crystal & symmetry & case & theory & remark & result & lab value \\
\hline
cubic gallium arsenide & - & As-site Cl, net spin 0 μB at charge +2 and 1 μB at charge +1 & HISS & one charge is never the lowest (negative U) & mass-weighted atomic displacement between the relaxed +2 and +1 charge states 4.49 amu^½ Å; maximum atomic displacement between charge states +2 and +1 0.58 Å & - \\
individual S atom on the (100) surface of Au & - & - & GGA-PBEsol & the same calculation in r2SCAN+rVV10 missed its lab check on barriers & lowest hopping diffusion barrier 0.510 eV & - \\
a-InGaO (In:Ga = 1:5) & - & O atom (bonded to 1 In and 2 Ga; 3.69 Å from the defect) at interstitial H (charge -1; as a hydroxyl; nearest metals Ga at 2.2 Å, Ga at 2.3 Å, In at 2.7 Å, Ga at 3.3 Å and Ga at 3.6 Å) & LAK on r2SCAN geometries & such values missed their lab check; a learned potential made the glass; the structure isn't a minimum in HSE06; it may ionize in a larger cell; metals trap two of the electrons, and in HSE06 such forms are almost never as stable as charge +1 & ¹⁷O quadrupole coupling constant (C_Q) 3.93 MHz & - \\
gas-phase dissociative electron attachment e⁻ + Nb(iPr)F4 → Nb(iPr)F3⁻ (rearranged) + F & - & - & PBE0-D3(BJ)//ωB97X-D3(BJ) & not checked against measurements; a ground state's spin is unsure & 0 K thermochemical limit for the reaction 4.44 eV & - \\
(101)-oriented alpha-cristobalite SiO2 with a silanol number of 4.9 OH/nm2 (all single silanols) & - & reaction O-AlMe(OiPr)* + H2 → O-AlH(OiPr)* + CH4 (co-reactant's ligand exchange; following O-H* + AlMe2(OiPr) → O-AlMe(OiPr)* + CH4; the grafted Al is bonded to one O and one OH of the surface), 1.63 nm² cell & r2SCAN+rVV10 & charges from the smooth valence density & Bader charge QB (reacting Al, TS) 2.47 e; Bader charge QB (reacting C, TS) -0.42 e & - \\
surface reaction SiH2I2_ad → SiH2I_ad + I_ad on Si-terminated CoSi2(111) in the presence of 9.0 coadsorbed Cl per nm² & - & 1.12 nm² cell & r2SCAN+rVV10//rev-vdW-DF2 & not checked against measurements; the surface itself rearranges; the layer rearranges into a higher form than its reference, and a lower one may exist; may include a further rebuilding of the surface & reaction energy with each species adsorbed separately 2.00 eV & - \\
V2N (divanadium nitride) & No. 162 & Re diffusion by exchange with a vacancy, on V's site, paired with a vacancy of V, rich limits set by the pure elements or spontaneous vacancies, ignoring other compounds & optB86b-vdW on r2SCAN geometries & the same calculation in r2SCAN missed its lab check; diffusion in real samples may be far faster & V-rich activation energy for diffusion via equilibrium vacancies 5.78 eV; N-rich activation energy for diffusion via equilibrium vacancies 4.13 eV & - \\
ZrN (zirconium nitride) & No. 225 & under a constant hydrostatic pressure of 8 GPa & RPBE & - & unit-cell parameter a 4.571 Å & ZrN (Fm-3m) at ambient pressure: a = 4.578 Å \\
the aqueous cleavage of the Ge-Si bond of Ge(SiH3)2(OH)-SiH3 (a cluster model of SiGe) by F⁻ with NH4⁺ & - & 3 further explicit waters, etchant at 1 mol/L, its parts already together, direct path with no adduct & ωB97M-V/C-PCM//B3LYP-D4 & this method missed its lab check; the change with temperature is unreliable; rough, as its top isn't a saddle; ωB97M-V's barriers for Ge and SiGe are far above those from measured etch rates & log10(k_Eyring/s⁻¹) per bond at 80 °C with 1 mol/L pre-associated etchant -10.0 & - \\
Ge(111) with a full monolayer of H in on-top sites & - & band of the rock of CH3 bonded to Si (the highest in wavenumber of 3 such; 3 modes per cell) at the reacting site after the step Ge-H* + SiMe3(NMe2) → Ge-SiMe3* + HNMe2, 1.2 nm² cell & GGA-PBEsol & the product may have lower forms & intensity-weighted band center in the harmonic approximation 813 cm^-1 & - \\
ZrSi2 (zirconium disilicide) & No. 63 & C interstitial defect paired with a vacancy on the Zr sublattice & PBEsol + defect scattering theory & not checked against measurements & average residual resistivity per at.% over crystal directions, dilute limit 76.3 μΩ cm per at.% & - \\
amorphous Ga-Zn oxide (Ga:Zn = 5:1) & - & O atom (bonded to 4 Ga; 3.84 Å from the defect) at interstitial H (charge -1; as a hydroxyl; nearest metals Zn at 2.3 Å, Ga at 2.3 Å, Ga at 2.4 Å, Ga at 2.7 Å and Ga at 3.0 Å) & r²SCAN & not checked against measurements; a learned potential made the glass; metals trap two of the electrons; includes a lasting rearrangement of the glass; without the cell's charged background, about 0.2 eV higher per unit of positive charge; with the core hole its sign may differ & initial-state oxygen 1s core-electron binding energy minus its mean value in the film without defects -0.26 eV; O 1s binding energy shift in the initial-state approximation, relative to the same atom without the defect -0.03 eV & - \\
a free-standing (100) film of 6 cation layers cut from antipolar orthorhombic (Pbca) Hf0.5Zr0.5O2 & - & indexed on a 10.0 × 5.2 × 5.1 Å cell, Hf and Zr in alternate planes, with 1 NH3 taken up on each face per 27 Å² cell & one-shot HSE06 on r2SCAN+rVV10 orbitals and geometries & not checked against measurements; sensitive to the arrangement of H; the k-mesh can miss a band edge & bulk-referenced electron affinity (average of the two surfaces) 0.83 eV & - \\
cubic BAs & F-43m & Rh on B's site & DD-RSH-CAM & a charge may not be stable & highest stable charge state 2 e & - \\
parallel GaSe-type AlSe/PtSe2 heterobilayer (AlSe on top) in AbC/BccB stacking & - & sites lettered from the bottom, anions in capitals, strained to a common lattice & rev-vdW-DF2 & not checked against measurements; sensitive to the choice of valence shells & energy relative to AbC AbbA stacking 4.91 meV per unit cell; interlayer distance between facing atomic planes 3.181 Å & - \\
amorphous In3GaZn2O8 capped with amorphous Al2O3 & - & Al atom (bonded to 3 O at 1.72 to 1.80 Å and 1 Al at 2.75 Å; 1.6 Å from the defect's centre; 0.4 Å into the amorphous Al2O3 from the interface) at an O vacancy (charge 0; 1.2 Å into the amorphous Al2O3 from the interface) in a stack & HSE06 ΔSCF & atoms' shifts narrowly missed their lab check; one small model of the interface; the frozen core made Al's shifts 12% off in test molecules & ΔEB(Al 2p) referenced to the average line position inside the a-Al2O3 layer without the defect -1.10 eV & - \\
reaction of SiFI3 with HI to form SiI4 and HF in the gas phase & - & - & ωB97X-D3(BJ) & - & S(TS) − S(separated reactants) at 298 K and 1 bar on the singlet spin surface -141.3 J/(mol K); zero-point energy correction to the activation enthalpy from separated reactants (singlet pathway) 4.0 kJ mol⁻¹ & - \\
rutile TiO2 & P42/mnm & Rh on Ti's site, charge +2, spin 3/2, about C2 symmetry & PBEsol on HSE06 geometries & the ground state is unsure & total oxygen spin population 1.82 electrons; total rhodium spin population 1.19 electrons; total titanium spin population -0.01 electrons & - \\
Si-N bond breaking by H2O (aqueous, Si3N4 cluster model Si(OH)3-NHSiH3) & - & 6 further explicit waters, in pure water, associative path & PBE0-D3(BJ)/SMD//B3LYP-D4 & this method missed its lab check & Gibbs energy change ΔG for forming the prereaction complex from the separated reactants at 25 °C 2.9 kJ mol⁻¹; Gibbs free energy change at 25 °C from the separated reactants to transition state 1 (Si-O bond-forming step) 68.0 kJ mol⁻¹; ΔGIM relative to the sum of the isolated reactants (adduct intermediate, T = 25 °C) 65.1 kJ mol⁻¹; ΔG‡(TS2) with respect to the separated reactants for Si–N bond scission at 25 °C 68.2 kJ mol⁻¹; relative free energy of the product complex (PC) at 25 °C, with the sum of the isolated reactants set to zero -24.9 kJ mol⁻¹ & - \\
single Co adatom on the Al(111) surface whose outermost layer is one-quarter Mg & - & - & transition-state theory on RPBE with r2SCAN+rVV10's prefactor & not checked against measurements; the adatom is metastable, as it's lower once it enters or rearranges the surface; functionals disagree on its spin; the added element's arrangement is assumed & per-path rate constant for hopping in the lowest-barrier direction at 25 °C 0.0015 s⁻¹; per-path rate constant for hopping in the lowest-barrier direction at 100 °C 1.9 s⁻¹; per-path rate constant for hopping in the lowest-barrier direction at 250 °C 6700 s⁻¹; per-path rate constant for hopping in the lowest-barrier direction at 400 °C 620000 s⁻¹ & - \\
Rh(MeCp)(chd) adsorbed on Rh(211) precovered with 7.9 NH per nm² & - & 1.78 nm² cell, chd: 1,3-cyclohexadiene & optB88-vdW//rev-vdW-DF2 & the same calculation in rev-vdW-DF2 missed its lab check on clean surfaces; an adsorbate's ring lies on the surface, and has nearly left its metal; it binds differently on the clean surface & ΔE_ads relative to the clean surface (positive = weaker adsorption) 1.85 eV & - \\
OOH on Cl/Ru(0001) at an Cl precoverage of 5.9 atoms/nm² & - & 1.02 nm² cell & RPBE//rev-vdW-DF2 & the same calculation in rev-vdW-DF2 missed its lab check on clean surfaces; an adsorbed state may be short-lived; a bond is so stretched that an adsorbate may be little more than its pieces; includes a transfer of charge that depends on the cell, and is probably overstated & ΔE_ads relative to the clean surface (positive = weaker adsorption) 0.61 eV & - \\
amorphous In-Ga oxide (In:Ga = 1:2) & - & Ga atom (bonded to 5 O; 2.69 Å from the defect) at an O vacancy holding two H (charge +2; as one H on metal and a hydroxyl; the missing O was bonded to 2 Ga; nearest metals Ga at 1.8 Å, Ga at 2.0 Å, Ga at 2.7 Å, In at 3.3 Å and In at 3.5 Å) & r²SCAN & such values missed their lab check; a learned potential made the glass & ⁷¹Ga quadrupole coupling C_Q (eQV_zz/h) 14.6 MHz; EFG tensor asymmetry 0.14 & - \\
amorphous HfO2 with 6.7 F atoms/nm² & - & C atom (in CHO2; bonded to H and 2 O) of reacted HCOOH (split into CHO2 (on Hf) and H (on O)), coverage 0.84 per nm² & PBEsol ΔSCF on r2SCAN+rVV10 geometries & not checked against measurements; one small patch, and a learned potential made the glass; the surface is metastable, as it has a lower form; other products may be lower; less sure, as electrons probably drifted into a level that the hole pulls down & C 1s BE relative to that of C coordinated to H and 2 O in HCOOH vapor -1.68 eV & - \\